Calculations on Hf₄CN₃ (Cmmm) (ε_biax = +1% in the (100) plane) with PET-OMAD-S (machine-learned potential) yield a volume of 11.7 Å³ per atom.
Calculations on RuCoAl₂ (P4/mmm) (ε_biax = -1.6% in the (001) plane) with r²SCAN yield a lattice constant a of 2.870 Å, a lattice constant c of 5.879 Å, a density of 7.338 g/cm³, a mean distance to the nearest neighbour of 2.490 Å, a shortest distance from Ru to its first shell of neighbours of 2.539 Å and a longest distance from Ru to its first shell of neighbours of 2.539 Å.
Calculations on SnC (P6₃mc) with GGA-PBEsol yield a volume of 15.9 Å³ per atom.
With GGA-PBEsol, we obtain for GaAl2N3 (P3m1) (+1.5% biaxial strain in the (10-10) plane, other dimensions held) (remark: doubtful) a hole mass (harmonic mean over directions) of 0.545 m_e.
Calculations on CaSn2Sb2 (I4/mmm) (at 4 GPa) with PBE+D3 yield a volume of 28.5 Å³ per atom.
Calculations on Y2ScIn3N6 (C2) (+1.6% uniaxial strain along [001]) with r²SCAN yield a computed band gap of 1.71 eV.
Calculations on TiNbO₄ (P4̄m2) (pressurized to 1.5 GPa) with PET-OMat-S (machine-learned potential) yield a volume of 10.5 Å³ per atom.
Calculations on Li2PbO2 (C2/c) with revPBE yield a volume of 16.1 Å³ per atom.
Calculations on Hg₂SSe (R3m) (in the unit cell of Cd₂SSe) with PET-OMat-S (machine-learned potential) (remark: without LO-TO splitting) yield a top optical phonon of 239 cm⁻¹.
Calculations on Ag3Zn (R-3m) with PET-OMat-S (machine-learned potential) yield an elastic constant C44 of 19.49 GPa, a Poisson's ratio (Hill average) of 0.385, a longitudinal speed of sound in a polycrystal of 3.509 km/s, a transverse speed of sound in a polycrystal of 1.517 km/s and an elastic Debye temperature of 197.9 K.
Calculations on WTi₃Si₂Ge₂ (Pm) (ε_biax = -2.4% in the (001) plane) with r²SCAN yield a longest distance from Ti to its first shell of neighbours of 2.982 Å and a strain normal to the (001) plane of 1.802 %.
With GGA-PBE, we obtain for PdCo5 (P-6m2) a computed band gap of 0.00 eV.
Calculations on Nb₂S₃Se (P3m1) with vdW-DF-C09 yield a volume of 19.5 Å³ per atom.
Calculations on BaCaZr₂O₆ (I4̄2m) (in the unit cell of BaSrZr₂O₆) with HSE06@PBE yield a computed smallest direct gap of 5.429 eV.
Calculations on B-Nb₂O₅ with DFT-LDA yield a volume of 11.6 Å³ per atom. Experiment gives it a volume of 11.91 Å³/atom (diffraction).
With DFT-LDA, we obtain for In₂AlSbAs₂ (I4̄m2) (remark: without LO-TO splitting) a top optical phonon of 333 cm⁻¹.
With GGA-PBEsol, we obtain for CuPt-ordered InGaSb₂ a computed band gap of 0.00 eV. In experiments on Ga0.5In0.5Sb (alloy, F-43m), the band gap is 0.43 eV.
Calculations on ZrPbSe₄ (P3̄m1) with PET-MAD-S 1.6 (machine-learned potential) (remark: doubtful: it includes the strain energy of another functional's geometry) yield an energy of formation of -0.82 eV per atom.
Calculations on HfSiC₂ (P3m1) with r²SCAN yield an energy of formation of -0.20 eV per atom.
With MACE-MPA-0 (machine-learned potential), we obtain for Pt₃Ni₃GeSi₂ (Pm) an energy of formation of -0.51 eV per atom.
With GGA-PBEsol, we obtain for NbMnCoAl (F4̄3m) (ε_biax = -1% in the (001) plane) a density of 7.699 g/cm³, a mean distance to the nearest neighbour of 2.539 Å, a shortest distance from Co to its first shell of neighbours of 2.539 Å, a longest distance from Co to its first shell of neighbours of 2.539 Å and a strain normal to the (001) plane of 0.801 %.
With GGA-PBEsol, we obtain for TiZr₃O₈ (C222) a volume of 13.5 Å³ per atom.
With PET-MAD-S 1.6 (machine-learned potential), we obtain for In₂AlN₂As (P3m1) an energy of formation of -0.20 eV per atom.
Calculations on GaPS₂Se₂ (P2/m) with PBE+D3(BJ) yield an energy of formation of -0.20 eV per atom.
With GGA-PBEsol, we obtain for RuAg₂ (Fm3̄m) an energy of formation of 1.16 eV per atom.
With rev-vdW-DF2, we obtain for SbBN₂ (Pmmn) a longest distance from B to its first shell of neighbours of 1.524 Å.
With GGA-PBEsol, we obtain for NiPd (P4/nmm) a net moment of 0.49 μB per atom.
With MACE-MPA-0 (machine-learned potential), we obtain for Ce₂YScO₆ (P3m1) ([0001], [11̄00] shear strain component = +4.5%) an energy relative to the unstrained cell of 5.956 meV/atom and a shear stress of 3.077 GPa.
With PET-OMAD-S+D3(BJ) (machine-learned potential), we obtain for ScInO₃ (R3c) (ε_biax = -1.5% in the (101̄0) plane) an energy relative to the unstrained cell of 4.059 meV/atom and a mean in-plane stress, positive in tension of -3.630 GPa.
With GGA-PBEsol, we obtain for AlBN₂ (P3m1) a hole mass (harmonic mean over directions) of 0.833 m_e.
With PET-OMAD-S+D3(BJ) (machine-learned potential), we obtain for Cs₂HF (R3̄m) (+2.4% [0001] uniaxial strain) a volume of 26.9 Å³ per atom.
Calculations on Hf3Zr3N4O6 (Cm) (+3% uniaxial strain along [010], other dimensions held) with GGA-PBE yield an energy relative to the unstrained cell of 11.06 meV/atom and a uniaxial stress, positive in tension of 8.322 GPa.